First-principles data

[r2SCAN] Br5 Cl1 In1 Li2 Rb1 (P1, no. 1), external pressure of 2 GPa: maximum first-shell Rb–neighbour separation r_max = 3.340 Å, (V − V_0)/V_0 = -10.64 %
[rVV10] Cl4 S1 Se3 Y4 (Fmm2, no. 42): incompressibility = 31 GPa
[HSE06] low cristobalite (SiO₂), (110) plane strained biaxially by +2%, remaining dimensions unchanged: calculated VBM–CBM gap = 7.31 eV; vs experiment: unstrained SiO2 (amorphous, fused silica): band gap = 8.9 eV
[LDA] BaHBrCl (Pm), -1% biaxial strain in the (001) plane: calculated E_g (direct) = 4.840 eV
[MS2] Nb4 Si4 Ta1 Ti1 (P4/m, no. 83): average DOS within approximately ±0.4 eV of the Fermi level = 0.482 states/eV per atom, alloy formation enthalpy from the P4/mbm parent compounds TiNb₂Si₂ and TaNb₂Si₂ = -1.853 meV per atom
[LDA] Be1 N2 Sr2 (I4/mmm, no. 139) (remark: without LO-TO splitting): highest Γ-point phonon frequency = 1227 cm^-1
[HLE16] As1 Ca2 Li2 P1 (P6̄m2, no. 187): hole effective mass (harmonic mean over directions) = 0.348 m0
[r2SCAN] O3 Pb1 Zr1 (P2₁/m, no. 11): E_form = -2.69 eV/atom
[TM] Cl2 F2 In1 K1 (P4/mmm, no. 123): electron band mass = 0.39 m0
[PBEsol] Lu1 O2 S1 Sc1 (P4mm, no. 99): calculated VBM–CBM gap = 3.00 eV
[RS-DDH] Cl6 Cs1 Sb1 (R3̄, no. 148): calculated VBM–CBM gap = 4.79 eV
[PBEsol] B2 Ir3 La1 (P6/mmm, no. 191): calculated density = 14.95 g/cm3, average nearest-neighbor distance ⟨d_NN⟩ = 2.372 Å, lattice parameter along the a axis = 5.516 Å, lattice constant c = 3.108 Å, average distance from the La site to its 20 nearest neighbors = 3.166 Å; vs experiment: a = 5.546, c = 3.115 Å (300 K, powder XRD)